When a neutral potassium-on-gold antisite defect (K_{Au}) in RbKAuP (rubidium potassium gold phosphide) (space group Amm2, No. 38) (calculated in a cell of 32 atoms) is calculated with GW (G0W0@PBEsol), the theoretical widest gap near the Fermi level is 1.190 eV and the theoretical gap between filled and empty levels is 1.190 eV.

When scandium substituting for strontium (Sc_{Sr}) in tetragonal HfSrO3 (space group I4/mcm, No. 140) (1 out of 6) is calculated with r2SCAN+D3(BJ)-ATM (remark: doubtful: the cell's symmetry or starting geometry may have kept it from a lower structure), the theoretical widest gap near the Fermi level is 4.231 eV and the theoretical gap between filled and empty levels is 0.343 eV. When undoped HfSrO3 (cubic perovskite, Pm-3m) is measured, the band gap is 6.1 eV.

When the neutral oxygen vacancy (V_{O}) (site 1 of 4) in ZnAl4O7 (zinc aluminum oxide) (space group C2/c, No. 15) (calculated in a cell of 48 atoms) is calculated with M06-SX, the theoretical widest gap near the Fermi level is 3.651 eV and the theoretical gap between filled and empty levels is 3.651 eV.

When platinum substituting for silver (Pt_{Ag}) in CuAgAsO4 (space group I-4, No. 82) (1 out of 4) is calculated with hybrid DFT (HSE06) (remark: doubtful), the theoretical widest gap near the Fermi level is 1.521 eV.

When hafnium substituting for zirconium (Hf_{Zr}) in K2Li2ZrTe4 (potassium lithium zirconium telluride) (space group C2, No. 5) (1 out of 4) is calculated with hybrid DFT (HSE06), the theoretical widest gap near the Fermi level is 2.265 eV and the theoretical gap between filled and empty levels is 2.265 eV.

When GaIn7Se5S3 (space group P3m1, No. 156) is calculated with r2SCAN50, the theoretical widest gap near the Fermi level is 3.338 eV and the theoretical gap between filled and empty levels is 3.338 eV.

When the neutral aluminum vacancy (V_{Al}) (site 1 of 5) in Al5NAs4 (space group Cm, No. 8) (calculated in a cell of 30 atoms) is calculated with hybrid DFT (HSE06) (remark: doubtful: the moment doesn't fit the electron count, so bands are partly filled on this k-mesh), the theoretical widest gap near the Fermi level is 0.341 eV, the theoretical gap between filled and empty levels is 0.000 eV, the net spin moment of the cell is 1.5 μB and the largest spin moment on one atom is 0.345 μB.

We ran hybrid DFT (HSE06) on alpha-GeSe (space group Pnma, No. 62) and found that its theoretical widest gap near the Fermi level is 1.354 eV and its theoretical gap between filled and empty levels is 1.354 eV. When it is measured, the band gap is 1.0 eV (single crystal, optical absorption).

When Pb substituting for Ag in AgAlS2 (space group P3m1) (1 in 9) is calculated with BLYP, the theoretical widest gap near the Fermi level is 1.381 eV and the theoretical gap between filled and empty levels is 0.000 eV. Experiment gives undoped AgAlS2 (chalcopyrite, I-42d) a band gap of 3.13 eV.

We ran r2SCANh on As substituting for O (site 3 of 3) in BaHfP2O8 (space group C2/m) (1 in 32) and found that its theoretical widest gap near the Fermi level is 2.388 eV, its theoretical gap between filled and empty levels is 2.038 eV, its net spin moment of the cell is 1 μB and its largest spin moment on one atom is 0.362 μB.

When platinum substituting for palladium (Pt_{Pd}) in MnPdO4 (manganese palladium oxide) (space group P2_1/c, No. 14) (1 out of 6) is calculated with HSE12s, the theoretical widest gap near the Fermi level is 1.487 eV, the theoretical gap between filled and empty levels is 1.487 eV, the net spin moment of the cell is 0.000 μB and the largest spin moment on one atom is 2.765 μB.

When Pt substituting for Ag in CsRb2Ag3Bi2 (space group R-3m) (1 in 12) is calculated with hybrid DFT (HSE06), the theoretical widest gap near the Fermi level is 0.713 eV, the theoretical gap between filled and empty levels is 0.351 eV, the net spin moment of the cell is 1 μB and the largest spin moment on one atom is 0.329 μB.

When antimony substituting for tellurium (Sb_{Te}) (site 5 of 7) in Mg2Hg3Zn2Te7 (magnesium mercury zinc telluride) (space group Cm, No. 8) (Sb doping level: 4.76%) is calculated with hybrid DFT (HSE06), the theoretical widest gap near the Fermi level is 1.077 eV and the theoretical gap between filled and empty levels is 0.000 eV.

We ran hybrid DFT (HSE06) on gold substituting for silver (Au_{Ag}) (site 1 of 2) in Ag2BeSiTe4 (space group I-4, No. 82) (1 out of 16) and found that its theoretical widest gap near the Fermi level is 1.750 eV and its theoretical gap between filled and empty levels is 1.750 eV.

When Zr substituting for Ta in Li2TaBiO6 (space group R3) (1 in 7) is calculated with r2SCAN+D3(BJ), the theoretical widest gap near the Fermi level is 2.203 eV and the theoretical gap between filled and empty levels is 0.000 eV.

When the neutral oxygen vacancy (V_{O}) in ScMgNO (space group P4/mmm, No. 123) (calculated in a cell of 32 atoms) is calculated with mBEEF (remark: doubtful), the theoretical widest gap near the Fermi level is 0.571 eV.

When phosphorus substituting for selenium (P_{Se}) in In5CuS4Se4 (space group P-42m, No. 111) (1 out of 8) is calculated with GAM, the theoretical widest gap near the Fermi level is 0.868 eV and the theoretical gap between filled and empty levels is 0.000 eV. In experiments on In5CuS4Se4 (phase not stated), the band gap is 1.3 eV (film, spray-pyrolysed).

When tin substituting for gallium (Sn_{Ga}) in GaZnAsS (space group R3m, No. 160) (1 out of 13) is calculated with N12, the theoretical widest gap near the Fermi level is 0.917 eV and the theoretical gap between filled and empty levels is 0.000 eV.

We ran GW (G0W0@r2SCAN) on a neutral Sr-on-Ba antisite (site 1 of 2) in Ba2SrPbSe4 (space group P2/m) (32-atom cell) and found that its theoretical widest gap near the Fermi level is 3.309 eV and its theoretical gap between filled and empty levels is 3.309 eV.

We ran hybrid DFT (HSE06) on C substituting for Zn (site 2 of 2) in 4H-ZnS (space group P63mc) (1 in 16) and found that its theoretical widest gap near the Fermi level is 1.688 eV and its theoretical gap between filled and empty levels is 1.688 eV. In experiments on undoped ZnS (4H, P63mc), the band gap is 3.85 eV.

When selenium substituting for tellurium (Se_{Te}) (site 1 of 3) in MgCd5Te6 (magnesium cadmium telluride) (space group P-4m2, No. 115) (1 out of 12) is calculated with hybrid DFT (HSE06), the theoretical widest gap near the Fermi level is 1.696 eV and the theoretical gap between filled and empty levels is 1.696 eV.

We ran optB88-vdW on the neutral arsenic vacancy (V_{As}) in AlGa3P2As2 (space group Fmm2, No. 42) (calculated in a cell of 32 atoms) and found that its theoretical widest gap near the Fermi level is 0.313 eV and its theoretical gap between filled and empty levels is 0.000 eV.

We ran DFT (r2SCAN) on silver substituting for magnesium (Ag_{Mg}) (site 1 of 2) in clinopyroxene MgGeO3 (space group C2/c, No. 15) (1 out of 8) and found that its theoretical widest gap near the Fermi level is 1.737 eV and its theoretical gap between filled and empty levels is 0.460 eV. Experiment gives undoped MgGeO3 (Pbca) an optical gap of 5.68 eV (polycrystal, 295 K, diffuse reflectance).

When Ti substituting for Sc in a sheet of ScPS4 (1 in 6) is calculated with HSEsol, the theoretical widest gap near the Fermi level is 2.313 eV, the theoretical gap between filled and empty levels is 2.313 eV, the net spin moment of the cell is 1 μB and the largest spin moment on one atom is 0.871 μB.